{"compound": "cubic ZrN", "method": "DFT-r2SCAN", "density of states within about 0.4 eV of the Fermi energy [states/eV per atom]": 0.322, "shear modulus (VRH average) [GPa]": 159.4, "Young's modulus (Voigt–Reuss–Hill average) [GPa]": 398.1, "elastic constant C11 [GPa]": 565.2, "elastic constant C12 [GPa]": 113.5, "elastic constant C44 [GPa]": 125.8, "experiment": "shear modulus 159 GPa (NaCl type), Young's modulus 510 GPa (fcc), C11 471 GPa (rock salt), C12 88 GPa (295 K, neutron scattering), C44 138 GPa (295 K, neutron scattering)"}